First-principles data

Experimentally, Pd (Fm-3m) has a C44 of 71.7 GPa (fcc, 298 K). RPBE predicts that Pd [Fm-3m] has an elastic constant C33 of 175 GPa, an elastic constant C44 of 66.6 GPa and an elastic constant C66 of 66.6 GPa.

In experiments on MoSe2 (P63/mmc), the C11 is 191 GPa (single crystal, micro-Brillouin light scattering), the C12 is 49 GPa (single crystal, micro-Brillouin light scattering), the C33 is 54.9 GPa (femtosecond pump-probe), the C44 is 18.8 GPa (single crystal, micro-Brillouin light scattering) and the C66 is 71 GPa (single crystal, micro-Brillouin light scattering). AM05 gives 2H-MoSe$_{2}$ (remark: it relaxed far from the starting structure; from a calculation that gave no moduli) an elastic constant C11 of 100 GPa, an elastic constant C12 of 20.9 GPa, an elastic constant C13 of 0.1 GPa, an elastic constant C33 of 0.3 GPa, an elastic constant C44 of 0.1 GPa and an elastic constant C66 of 39.8 GPa.

In experiments on InMnNi2 (Fm-3m), the ordered moment is 0.2 μB (for Ni, 50 K, neutron powder diffraction) and the ordered moment is 3.7 μB (for Mn, 15 K, XMCD). BEEF-vdW predicts that InMnNi$_{2}$ [Fm-3m] has a spin moment of Ni of 0.35 μB and a spin moment of Mn of 3.69 μB.

As measured, FeGe (P6/mmm) has a = 5.002, c = 4.055 Å (hexagonal B35 (CoSn type)). optB86b-vdW predicts that kagome FeGe has a lattice constant a of 4.929 Å and a lattice constant c of 4.020 Å.